Computed values

[r2SCAN50] beta-GaS in P63/mmc, #194, -0.75% uniaxial strain along [0001]: calculated VBM–CBM gap = 4.56 eV; vs observed: unstrained GaS (P63/mmc): band gap 2.5 eV
[HSE] intermetallic SrLa in P-6m2, #187: calculated VBM–CBM gap = 0.00 eV
[r²SCAN] SrZn2Ge2 (strontium zinc germanide) in C2/m, #12: calculated VBM–CBM gap = 0.00 eV; vs observed: SrZn2Ge2 (I4/mmm): band gap 0 eV (metallic, no gap)
[optB88-vdW] Sr2CdP2 (strontium cadmium phosphide) in Cmc21, #36: calculated VBM–CBM gap = 0.87 eV